First-principles data

At the DFT (PBEsol) level, Sr₃Ru₂SnO₉ (space group Cmmm, #65) (+1.5% biaxial strain parallel to (001)) shows a net spin moment of 0.26 Bohr magnetons per atom.

According to DFT (PBEsol), Bi2RuFeO6 (space group R3) (-2% biaxial strain in the (0001) plane) has a net spin moment of 0.39 Bohr magnetons per atom.

According to r2SCAN meta-GGA, VAs3O9 (space group Cc) has a net spin moment of 0.00 Bohr magnetons per atom.

At the HSE06 hybrid DFT level, YGdO₃ (space group P3m1, #156) (+2% uniaxial strain parallel to [1-100]) shows a net spin moment of 1.40 Bohr magnetons per atom.

At the DFT (PBE) level, CoAl (space group Cm) shows a net spin moment of 0.14 Bohr magnetons per atom.

According to DFT (PBE), Cs2MnS2 (space group Ibam) (+1% uniaxial strain along [001]) has a net spin moment of 1.00 Bohr magnetons per atom.

At the DFT (PBEsol) level, FeCoPtNi (space group Pmmm, #47) shows a net spin moment of 1.39 Bohr magnetons per atom. Measurements on Fe0.25Co0.25Ni0.25Pt0.25 (alloy, Fm-3m) find a saturation moment per atom of 1.464 μB (magnetization isotherm at 50 K).

According to DFT (PBEsol), YRu₃Si₂ (space group P6/mmm, #191) (lattice fixed to that of YRu₃Al₂) has a net spin moment of 0.00 Bohr magnetons per atom.

According to DFT-LDA, VSnZrSe6 (space group P3m1) has a net spin moment of 0.12 Bohr magnetons per atom.

According to DFT (PBE), NiO (nickel(II) oxide) (space group R-3m, #166) (under +3.6% shear between [11-20] and [1-100]) has a net spin moment of 0.00 Bohr magnetons per atom.

According to r2SCAN meta-GGA, Pd2MnPt3Ni2 (space group Cmmm) has a net spin moment of 0.80 Bohr magnetons per atom.

At the revPBE level, SrVO₂Se (space group P4/mmm, #123) (lattice fixed to that of SrNbO₂Se) (remark: doubtful) shows a net spin moment of 0.20 Bohr magnetons per atom.

At the DFT (PBEsol) level, MnCoNi6 (space group P4/mmm) (-3% uniaxial strain along [110], other dimensions held) shows a net spin moment of 1.06 Bohr magnetons per atom.

According to LAK, NaLa2FeO6 (space group R-3) (+2% biaxial strain in the (11-20) plane, other dimensions held) has a net spin moment of 0.30 Bohr magnetons per atom.

At the DFT-LDA level, MnFe₂Ni₃ (space group P2/m, #10) (-2.25% biaxial strain parallel to (001)) shows a net spin moment of 1.17 Bohr magnetons per atom.

According to DFT (PBE), YFe₂SiC (space group Cmcm, #63) has a net spin moment of 0.00 Bohr magnetons per atom.